optB88-vdW gives ordered Hf0.5Ti0.5Si2 [F222, no. 22] an average volume per atom of 15.5 Å³ per atom.
r2SCAN gives Al3N2P [Imm2] an average volume per atom of 13.1 Å³ per atom.
LDA predicts that Cd2Li5 [R-3m, no. 166] has an average volume per atom of 16.7 Å³ per atom.
When KBrF4 (I4/mcm) is measured, the volume is 17.61 Å³/atom (diffraction). optB88-vdW predicts that potassium tetrafluoridobromate(III) [I4/mcm, no. 140] has an average volume per atom of 17.7 Å³ per atom.
Measurements on SrS (Fm-3m) find a volume of 27.14 Å³/atom (diffraction). PBEsol predicts that rock-salt strontium monosulfide [Fm-3m, no. 225] has an average volume per atom of 26.6 Å³ per atom.
As measured, SiO2 (P3221) has a volume of 12.55 Å³/atom (diffraction). PBEsol+D3 gives β-cristobalite silicon(IV) oxide [I-42d, no. 122] (remark: doubtful: it relaxed to a cell whose proportions differ from the given one's by over 8%) an average volume per atom of 13.0 Å³ per atom.
Experimentally, unstrained AuSn (P63/mmc) has a volume of 22.35 Å³/atom (diffraction). PBEsol predicts that yuanjiangite (AuSn) (under biaxial strain of +0.8% in the (11-20) plane) has an average volume per atom of 22.6 Å³ per atom.
Experimentally, InTe (Fm-3m) at ambient pressure has a volume of 29.22 Å³/atom (diffraction). PBE gives rock-salt indium(II) telluride (under an applied pressure of 6 GPa) an average volume per atom of 28.1 Å³ per atom.